DFT results

4H-ZnS | DFT (PBEsol) | atomic volume: 19.2 Å3/atom; vs lab value: volume 19.81 Å³/atom (4-layer polytype, diffraction)
ZrTa4C5 (zirconium tantalum carbide) (I4/m) | vdW-DF-cx | DOS near E_F (about ±0.4 eV): 0.299 states/eV per atom
CrPtTe2 (P-3m1), (11-20) surface, 8.3 Å film | WC | DOS near E_F (about ±0.2 eV): 0.737 states/eV per atom | highest spin moment of any atom: 3.521 Bohr magnetons
Bi2Te3 (R-3m), sheet, 1 layer | HSE06+D3(BJ) | calculated E_gap: 1.51 eV; vs lab value: Bi2Te3 (rhombohedral tetradymite, R-3m): band gap 0.14 eV (film, 10 layers, 300 K, ARPES)
cubic Cs3Sb (Fm-3m) | DFT (PBE) | cell parameter a: 9.351 Å | calculated density: 4.229 g/cm^3 | ⟨d_NN⟩: 4.049 Å | average distance from Sb to its 8 nearest neighbors: 4.049 Å; vs lab value: a = 9.15 Å, density 4.4 g/cm³ (cubic)
calcite-type VBO3 (R-3c) | DFT (PBE) | formation energy: -2.32 eV per atom
HfSn2S4Se2, neutral missing Sn atom (VSn) (next to 3 S and 3 Se) in a sheet, simulation box of 27 atoms | hybrid DFT (HSE06) | calculated max. energy gap near E_F: 1.259 eV | calculated energy separation between the highest filled and lowest empty states: 1.259 eV
SnSi2CGe2 (Imm2), (100) surface plane, 3.8 Å thick | DFT-LDA | E_vac − E_CBM: 4.32 eV
Ba4TiSn3O12 (barium titanium tin oxide) (Im-3m) | PBE0 | calculated E_gap: 4.25 eV
ordered Sn0.5Si0.5, thin film exposing the (100) face, thickness ≈ 11 Å, Ge substituted for the outermost Si | DFT (PBE) | work function Φ: 4.21 eV
ordered W0.5Mo0.5Se0.25S0.75Te, ultrathin sheet | HSE06@PBE (remark: doubtful) | E_vac − E_CBM: 4.17 eV
NaNbO3 (sodium niobium oxide) (R3c) | hybrid DFT (HSE06) | calculated E_gap: 4.17 eV; vs lab value: NaNbO3 (Pbcm): band gap 3.4 eV (photoconductivity)